Simulation summary

r2SCAN meta-GGA run on SnGeTe2 in P4/mmm, no. 123, (110) facet, 15.3 Å film finished: work function = 4.02 eV
HSE06@PBE run on RbKS3 in Cmc21, no. 36, (100) facet, 7.4 Å film finished: ionization potential = 5.21 eV
HSE06 hybrid DFT run on Mg6SbAs3 in Cm, no. 8, neutral V_Mg (site 1 of 6), 30-atom cell (remark: doubtful) finished: net spin moment of the cell = 0.000 μB
GGA-PBE run on RuNiSi4 in P4/mmm, no. 123, (101) facet, 6.4 Å film (remark: doubtful: it includes the strain energy of another functional's geometry) finished: surface energy = 1.10 J/m²
GGA-PBE run on Pb3ZrTi2O9 in P4mm, no. 99, Au_Pb (site 3 of 3), 1 in 6 finished: lattice constant a = 3.860 Å, lattice constant c = 14.97 Å, mean distance from the doped site to its 4 nearest neighbours = 2.171 Å, change in volume per atom = 2.657 %
RPBE run on ZnN2O6 in Pa-3, no. 205, Au_Zn, 1 in 4 finished: net spin moment of the cell = 1 μB, largest spin moment on one atom = 0.497 μB
DFT-LDA run on BiInS3, Ge_In in a sheet, 1 in 7 (remark: doubtful) finished: electron affinity = 5.59 eV
r2SCAN meta-GGA run on germanium monoselenide (GeSe), 2D form finished: electron affinity = 3.35 eV
PBE+D3(BJ) run on Sn4S6TeSe in Pm, no. 6 finished: highest zone-centre vibration of the computed cell = 309.8 cm⁻¹, energy of mixing from Sn2S3Se and Sn2S3Te in the P21/m structure = 3.695 meV/atom
PET-MAD-S 1.6 (machine-learned potential) run on Al5GaNP2As3 in Cm, no. 8 finished: highest zone-centre vibration of the computed cell = 600.6 cm⁻¹, energy of mixing from Ga6NP2As3 and Al6NP2As3 in the Cm structure = 23.82 meV/atom
HSE06@PBE run on HfSn2S6 in C2/m, no. 12 finished: theoretical smallest direct gap = 1.789 eV
GGA-PBE run on YAl3P3N in Cm, no. 8 finished: density = 2.892 g/cm³, mean distance to the nearest neighbour = 2.187 Å, lattice constant a = 13.45 Å, lattice constant b = 3.948 Å, lattice constant c = 6.721 Å, β of the conventional cell = 117.0 °
DFT-LDA run on SnPtS4 in P2/m, no. 10 finished: formation energy = -0.56 eV per atom
GGA-PBE run on Hf4C3N in P4/mmm, no. 123, B_N, under +1.6% of biaxial strain in the (001) plane, 1 in 4 finished: density of states within about 0.4 eV of the Fermi level = 0.165 states/eV per atom
DFT-LDA run on InGaMgO4 in R3m, no. 160, (11-20) facet, 5.0 Å film finished: surface energy = 1.45 J/m²
GGA-PBE run on beta-tungsten monoboride, (001) facet, 9.3 Å film finished: work function = 4.51 eV
GGA-PBE run on thortveitite-type manganese(II) pyrovanadate, Ti_V, 16.7% Ti finished: net spin moment of the cell = 29 μB, largest spin moment on one atom = 4.179 μB
DFT-LDA run on InGaSeS in P3m1, no. 156 finished: volume = 24.4 Å³ per atom
HSE06@PBE run on Zr2SnSiO8 in I-4m2, no. 119, (100) facet, 3.4 Å film finished: theoretical smallest direct gap = 4.309 eV
SevenNet-0 (machine-learned potential) run on cubic spinel zinc gallium oxide finished: formation energy = -1.81 eV per atom
GGA-PBE run on Bi2Sb4Te6Se3, 2D form finished: ionization potential = 5.17 eV
r2SCAN+rVV10 run on HInO2 in Pmn21, no. 31, (100) facet, 6.7 Å film finished: theoretical band gap = 2.25 eV [experiment: HInO2 (Pmn21): optical gap 3.7 eV (at an unstated temperature, by diffuse reflectance, on a powder)]
r2SCAN meta-GGA run on InSbSe2Te, sheet (remark: doubtful) finished: ionization potential = 5.45 eV
DFT-LDA run on HfTiSi2 in Pmc21, no. 26, (010) facet, 10.3 Å film finished: work function = 3.88 eV